Computed values

formula & space group & system & theory & remark & result & measured \\
\hline
La$_{4}$Sn$_{3}$ & R-3, rhombohedral & - & r²SCAN+SOC & - & volume 34.1 A^3/atom & - \\
AgZnInSe$_{3}$ & Cm, monoclinic & - & r2SCAN & - & bulk modulus B$_{0}$ 55 GPa & - \\
In$_{2}$Te$_{3}$ (indium(III) telluride) & I4$_{1}$md, tetragonal & - & PBEsol & - & computed band gap 1.18 eV & In2Te3 (high-temperature, sphalerite, F-43m): band gap 1.04 eV (298 K) \\
Al$_{7}$N$_{2}$P$_{5}$ & I-4m2, tetragonal & - & PET-OMat-S (machine-learned potential) & - & enthalpy of formation -0.66 eV/atom & - \\
Ti4CrMoNi2 & P4/mmm & - & r2SCAN & - & unit-cell parameter a 4.334 Å; unit-cell parameter c 5.990 Å; ρ$_{calc}$ 6.743 g/cm^3; mean NN distance 2.631 Å & - \\
NiCu$_{10}$Al$_{3}$ & P3m1, trigonal & at 12 GPa & r2SCAN & - & unit-cell parameter a 2.561 Å; unit-cell parameter c 27.87 Å; ρ$_{calc}$ 8.130 g/cm^3; mean NN distance 2.473 Å; shortest Cu–neighbor distance in the first coordination shell 2.440 Å; d$_{max}$ from Cu to its first coordination shell 2.561 Å & - \\
Fe$_{5}$Pb & P4/mmm, tetragonal & spins alternating (110) planes & PBEsol & - & D(E) averaged from about 0.4 eV below to about 0.4 eV above E$_{F}$ 1.391 states/eV per atom; largest local spin magnetic moment μ$_{spin}$ 2.090 μ_B; energy relative to the ferromagnetically initialized state 170.2 meV per Fe atom & - \\
LuPt$_{2}$Al$_{2}$ & P4/nmm, tetragonal & on the lattice of LaPt2Al2 & PBEsol & doubtful & D(E) averaged from about 0.2 eV below to about 0.2 eV above E$_{F}$ 0.658 states/eV per atom & - \\
Mn$_{2}$B (dimanganese boride) & Fddd, orthorhombic & +3% biaxial strain in the (100) plane & r2SCAN & - & volume 8.9 A^3/atom & unstrained Mn2B (I4/mcm): volume 9.29 Å³/atom (diffraction) \\
Co$_{4}$Pd & R-3m, rhombohedral & spins ferromagnetic & PBEsol & - & magnetic moment 1.38 μ_B/atom & - \\
CaAu$_{4}$In$_{2}$Sn & R-3m, rhombohedral & - & PET-OMat-S (machine-learned potential) & - & volume 22.1 A^3/atom & - \\
CoAg$_{3}$Au$_{2}$Sn$_{8}$ & Pm, monoclinic & - & PET-OMat-S (machine-learned potential) & - & bulk modulus B$_{0}$ 62 GPa & - \\
CrAg$_{3}$ & Pm-3m, cubic & - & LDA & - & enthalpy of formation 0.40 eV/atom & - \\
OsSn2 & Fmmm & on the lattice of FeSn2 & PBEsol & - & mean NN distance 2.717 Å; ⟨d$_{NN}$⟩ (Os site, 10-fold coordination) 2.736 Å & - \\
Pd3Au2AgPb2 & Amm2 & on the lattice of Ni3Au2AgPb2 & r2SCAN & - & mean NN distance 2.768 Å; average distance from the Pd site to its first coordination shell 2.826 Å & - \\
LaSc$_{4}$Ga$_{5}$ & P4/mmm, tetragonal & - & WC+SOC & - & D(E) averaged from about 0.2 eV below to about 0.2 eV above E$_{F}$ 0.491 states/eV per atom & - \\
Ag$_{2}$CdSiSeTe$_{3}$ & P1, triclinic & P1 order with 42% unlike pairs & PET-OMAD-S (machine-learned potential) & - & volume 29.2 A^3/atom & - \\
TlGa$_{3}$Al$_{3}$Sb$_{7}$ & R3m, rhombohedral & - & PET-OMat-S+D3(BJ) (machine-learned potential) & - & G$_{H}$ 24.92 GPa; VRH Young's modulus 63.87 GPa; elastic stiffness constant C$_{11}$ 85.48 GPa; elastic stiffness constant C$_{12}$ 30.95 GPa; elastic stiffness constant C$_{13}$ 27.70 GPa; elastic stiffness constant C$_{33}$ 94.70 GPa & - \\
TaPt6Pb & Amm2 & -0.5% biaxial strain in the (100) plane & EAM (force field) & doubtful: it relaxed to a cell whose proportions differ from the given one's by over 8% & volume 17.8 A^3/atom & - \\
CoAu$_{5}$ & P4/mmm, tetragonal & +1.5% biaxial strain in the (001) plane & PBEsol & - & D(E) averaged from about 0.2 eV below to about 0.2 eV above E$_{F}$ 0.742 states/eV per atom; spin polarisation in the vicinity of the Fermi level -63.23 %; largest local spin magnetic moment μ$_{spin}$ 1.753 μ_B; orbital magnetic moment of the most magnetic element 0.058 μ_B; total energy per atom referenced to zero strain 2.616 meV atom⁻¹; ⟨σ$_{∥}$⟩ (tension positive) 1.615 GPa & - \\
W$_{2}$Si$_{3}$C$_{5}$ & Imm2, orthorhombic & -1.5% uniaxial strain along [010] & r2SCAN & - & volume 11.5 A^3/atom & - \\
CuSn$_{2}$Sb$_{3}$ & Cc, monoclinic & - & r2SCAN & - & shortest Sb–neighbor distance in the first coordination shell 2.528 Å; d$_{max}$ from Sb to its first coordination shell 2.873 Å & - \\
LaScAl$_{2}$O$_{6}$ & P-3m1, trigonal & - & PBEsol & - & median optical transition energy 8.723 eV & - \\
YPd$_{2}$Ge$_{2}$ & P4/nmm, tetragonal & - & HSE06 & - & volume 18.3 A^3/atom & - \\